DFT results

According to LDA, zinc-blende GaP in F-43m (on the lattice of AlP) (remark: without LO-TO splitting) has a top zone-centre optical mode of 352 cm⁻¹. In the lab, unstrained GaP (zinc blende, F-43m) shows a highest zone-centre phonon of 367.3 cm⁻¹ (300 K, Raman scattering). According to PBE, w-boron nitride (remark: without LO-TO splitting) has a top zone-centre optical mode of 1116 cm⁻¹. Experimentally, BN (hexagonal, AA' stacking, P63/mmc) has a highest zone-centre phonon of 1366 cm⁻¹ (Raman spectroscopy). According to LDA, ordered InP₀.₅As₀.₅ in P4̄m2 (remark: without LO-TO splitting) has a top zone-centre optical mode of 307 cm⁻¹. At the PBE+D3(BJ) level, SiSSe in P3m1 (remark: without LO-TO splitting) shows a top zone-centre optical mode of 516 cm⁻¹. According to PBE, wurtzite cadmium selenide in P6₃mc (-2.4% biaxial strain in the (0001) plane) (remark: without LO-TO splitting) has a top zone-centre optical mode of 178 cm⁻¹. At the LDA level, tantalum arsenide (TaAs) in I4₁md (remark: without LO-TO splitting) shows a top zone-centre optical mode of 263 cm⁻¹. Experimentally, it has a highest zone-centre phonon of 260.9 cm⁻¹ (non-centrosymmetric body-centred tetragonal, single crystal, 300 K, polarized Raman scattering). According to PBE+D3(BJ), silicon ditelluride (SiTe₂) in P3̄m1 (remark: without LO-TO splitting) has a top zone-centre optical mode of 300 cm⁻¹. At the REBO (force field) level, a sheet of MoS2 (+3.6% biaxial strain in its plane) (remark: without LO-TO splitting) shows a top zone-centre optical mode of 491 cm⁻¹. At the PET-OMat-S (machine-learned potential) level, wurtzite InN in P63mc (-3% biaxial strain in the (10-10) plane) (remark: without LO-TO splitting) shows a top zone-centre optical mode of 563 cm⁻¹. In experiments on InN (F-43m), the highest zone-centre phonon is 457 cm⁻¹ (film, Raman scattering). At the PBEsol level, willemite-II Si3N4 in I-43d (-1.5% biaxial strain in the (110) plane) (remark: without LO-TO splitting) shows a top zone-centre optical mode of 955 cm⁻¹. In experiments on unstrained Si3N4 (P63/m), the highest zone-centre phonon is 1047 cm⁻¹ (Raman). At the PET-OMAD-S (machine-learned potential) level, Ag₆InPb in P4/mmm (remark: without LO-TO splitting) shows a top zone-centre optical mode of 148 cm⁻¹. At the PBE level, NbMo in Cmmm (+3% biaxial strain in the (100) plane, other dimensions held) (remark: without LO-TO splitting) shows a top zone-centre optical mode of 205 cm⁻¹.